First-principles data

HSE06+D3 run on N [P63/mmc] finished: computed band-gap energy = 9.2 eV [measured: N2 (Pa-3): optical gap 8.5 eV (film, 6 K, VUV absorption)]